Calculated properties

compound, symmetry, system, theory, remark, result, measured
Al2O3, R-3, +2% uniaxial strain along [0001], PBE+D3(BJ), -, theoretical E_gap 5.73 eV, "unstrained Al2O3 (α (corundum), R-3c): band gap 9.0 eV (approximate value)"
rhombohedral In₂Ga₅P₇, R3m, -, PET-OMAD-S+D3(BJ) (machine-learned potential), -, polycrystalline shear modulus in the Voigt-Reuss-Hill approximation 38.29 GPa; Hill-averaged Young's modulus 98.82 GPa; elastic constant C11 135.9 GPa; elastic constant C12 51.68 GPa; elastic constant C13 44.45 GPa; elastic constant C33 155.6 GPa, -
monoclinic ordered Sn₀.₁Si₀.₄Ge₀.₅, Cm, -, DFT-PBE, -, harmonic mean of the directional hole effective masses 0.121 m_0, -
CdZnSi2S6, R3, -, DFT-PBEsol, -, formation energy from the elements -0.59 eV/atom, -
ScInN2, Pmn21, "+2.4% uniaxial strain along [001], other dimensions held", DFT-r2SCAN, -, me* 0.34 m_0, -
alpha-quartz SiO2, P3221, -, GW (G0W0 from PBE), -, theoretical lowest direct band-gap energy E_dir 9.253 eV, "SiO2 (P42/mnm): optical gap 8.75 eV (single crystal, 290 K, optical absorption threshold)"
trigonal Al₃AsSb₂, P3m1, -, DFT-PBE, -, formation energy from the elements -0.24 eV/atom, -
monoclinic CoNi₅Al₆, P2/m, -0.8% biaxial strain in the (001) plane, EAM (force field), -, volume 11.3 Å³ per atom, -
orthorhombic Co₄HfZrSi₄, Cmmm, -, RPBE, -, density of states within about 0.2 eV of the Fermi energy 0.565 states/eV per atom, -
tetragonal TiIrO₄, I4̄m2, "+2% uniaxial strain along [110], other dimensions held", DFT-PBE, -, density of states within about 0.2 eV of the Fermi energy 0.637 states/eV per atom; strain energy Es 4.451 meV/atom; uniaxial normal stress (compression negative) 5.845 GPa, -
trigonal GaAlAsSb, P3m1, -, PBE+D3(BJ), without LO-TO splitting, highest phonon wavenumber at q = 0 (without LO–TO splitting) 327 cm-1, -
trigonal HgCd₃S₂Se₂, P3m1, -, DFT-PBEsol, -, polycrystalline shear modulus in the Voigt-Reuss-Hill approximation 15.91 GPa; Hill-averaged Young's modulus 43.61 GPa; elastic constant C11 79.19 GPa; elastic constant C12 48.21 GPa; elastic constant C13 40.47 GPa, -
orthorhombic Ag₂MnAlF₇, Ima2, -, PBE+U, -, lattice parameter a 10.51 Å; lattice parameter b 7.778 Å; unit cell dimension c 7.475 Å, -
tetragonal Pb₂NbSnO₆, I4/m, on the lattice of Ba2NbSnO6, DFT-r2SCAN, -, average distance from each atom to its closest neighbor 2.173 Å; average nearest-neighbor distance at the 12-coordinate Pb site 2.987 Å, -
LaYTi2O6, P4/mmm, -, RPBE, -, density of states within about 0.2 eV of the Fermi energy 0.437 states/eV per atom, -
rhombohedral CsZnCl₃, R3̄m, -, B3LYP, -, theoretical E_gap 4.88 eV, -
tetragonal PbSi₃Ge₄, P4̄m2, -, MACE-MPA-0 (machine-learned potential), -, volume 23.9 Å³ per atom, -
trigonal ordered Ga₀.₅Al₀.₅N, P3m1, -2.4% biaxial strain in the (0001) plane, LAK, -, me* 0.28 m_0, -
cubic Mn₂SiO₄ (manganese(II) orthosilicate), Fd3̄m, -, rigid-ion Morse (force field), not the ground state, polycrystalline shear modulus in the Voigt-Reuss-Hill approximation 80.71 GPa; Hill-averaged Young's modulus 205.5 GPa; elastic constant C11 260.7 GPa; elastic constant C12 96.16 GPa; elastic constant C44 79.68 GPa; isotropic Poisson ratio (VRH) 0.273, "Mn2SiO4 (Pnma): Poisson's ratio 0.315 (300 K, isotropic, derived from measured elastic moduli); Mn2SiO4 (olivine, Pnma): shear modulus 54 GPa (single crystal, 298 K, isotropic average)"
tetragonal BaSrZr₂O₆, P4/mmm, -, DFT-PBEsol, -, incompressibility 164 GPa, -
tetragonal Ba₂ZrTiO₆, P4/mmm, at 12 GPa, DFT-PBEsol, -, theoretical E_gap 2.41 eV, "Ba2ZrTiO6 (alloy, Pm-3m) at ambient pressure: band gap 3.3 eV (diffuse reflectance)"
orthorhombic NbW₂MoS₈, Pmm2, -, SCAN, -, density of states within about 0.4 eV of the Fermi energy 0.216 states/eV per atom, -
tetragonal BaTiGe, P4/nmm, -0.8% biaxial strain in the (001) plane, SevenNet-l3i5 (machine-learned potential), -, strain energy Es 0.617 meV/atom; mean biaxial stress (tension positive) -0.405 GPa, -
rutile vanadium dioxide, P4₂/mnm, -, DFT-PBEsol, -, density of states within about 0.2 eV of the Fermi energy 0.780 states/eV per atom, -